First-principles data

hybrid DFT (HSE06) run on orthorhombic KGaO2 (potassium metagallate) in Pbca, #61 finished: calculated minimum direct energy gap = 4.94 eV, mass density = 3.83 g/cm3, energy above the convex hull of competing phases = -132 meV per atom [experiment: density = 3.78 g/cm³]
DFT (r2SCAN) run on KPt7CuHgSi8 in P1 finished: average volume per atom = 17.7 A^3/atom
B3LYP run on cubic Y2Ni2O7 in Fd-3m, #227 finished: magnetization M = 0.00 μB per atom
DFT (r2SCAN) run on orthorhombic TiAgAu in Pnma, #62 finished: maximum local magnetic moment = 0.76 μB, μ0M = 0.00 T, unsigned degree of spin polarisation at EF = 0.00 %, energy of the lowest non-ferromagnetic order relative to the ferromagnetic state = -23 meV per magnetic atom
DFT (r2SCAN) run on Sc2TiN3 in I4/mmm finished: shear modulus = 184 GPa, modulus of elasticity = 437 GPa
HSE06+D3 run on monoclinic AsP3S6 in P2_1/m, #11 finished: magnetization M = 0.00 μB per atom
a search for surface states (r2SCAN) run on protoenstatite (magnesium metasilicate) finished: calculated band gap of the surface at the semilocal level = 4.92 eV
DFT (r2SCAN) run on Ba5Sn2O9 in C2 finished: average volume per atom = 17.1 A^3/atom
DFT (r2SCAN) run on trigonal Ti9Au2C6Cl4 in P-31m, #162, (0001) surface plane (remark: on (0001), next to Au) finished: r2SCAN H2O(g) dissociative chemisorption barrier = 2.01 eV, dissociation barrier of adsorbed H2O (r2SCAN) = 2.35 eV, r2SCAN TS energy for H2O dissociation relative to the gas-phase molecule and clean surface = 2.01 eV
DFT (r2SCAN) run on tetragonal KScTe2 in I4_1/amd, #141 finished: formation energy per atom = -1.29 eV/atom
DFT (r2SCAN) run on SnWO4 in Pnna finished: formation energy per atom = -2.02 eV/atom [experiment: SnWO4 (phase not stated): formation enthalpy = -1163 kJ/mol (298 K)]
DFT (r2SCAN) run on orthorhombic MnAl2B in Pmmm, #47 finished: mass density = 4.13 g/cm3, energy above the convex hull of competing phases = 26 meV per atom, E_coh per atom = 4.38 eV/atom, N(EF) = 0.35 per eV per atom
r2SCAN+rVV10 run on tetragonal LaBi2O4I in P4/mmm, #123 finished: bulk elastic modulus = 71 GPa
r2SCAN+rVV10 run on LiBi3O8 in Immm finished: magnetization M = 0.00 μB per atom
r2SCAN+rVV10 run on BaCuInS3 in Pna21, (111) surface finished: surface energy per unit area = 0.51 J/m2
DFT (r2SCAN) run on BeAl2O4 in Fd-3m, (310) surface (remark: may be polar) finished: surface energy per unit area = 2.09 J/m2
r2SCANh run on monoclinic In12Ga11Si2P23 in Cm, #8 finished: calculated bandgap energy = 1.41 eV
DFT (r2SCAN) run on MnSi in Pnma, (101) surface finished: surface energy per unit area = 1.59 J/m2
DFT (r2SCAN) run on orthorhombic Sc2CoAs in Pmmn, #59 finished: bulk elastic modulus = 84 GPa
r2SCANh run on BiHf15Ti7IrO48 in Cmm2 finished: average volume per atom = 11.8 A^3/atom
G0W0 with spin-orbit coupling run on rhombohedral LiInS2 (lithium thioindate) in R-3m, #166 finished: calculated bandgap energy = 3.04 eV [experiment: LiInS2 (orthorhombic wurtzite-type (beta-NaFeO2 type), Pna21): band gap = 3.72 eV (single crystal, 80 K, optical absorption edge)]
r2SCAN+DMFT at 600 K with a fixed double counting, paramagnetic run on Fe2GaB2 in I41/amd, double counting: fixed, kelvin: 600 finished: DMFT-calculated electronic gap of the paramagnet = 0.0 eV
DFT (r2SCAN) run on o-MgB12C2, (101) surface plane finished: ionization energy = 3.69 eV
r2SCAN+rVV10, against HSE06's band edges run on orthorhombic NaCuSnTe2 in Pnma, #62, H in an interstitial position finished: donor energy level below the bottom of the conduction band = 0.98 eV, acceptor level above the VBM = 0.43 eV, deepest defect energy level (above the VBM or below the CBM, whichever is closer) = 0.43 eV, formation energy of interstitial H⁺ with the Fermi level at the valence band maximum = 1.29 eV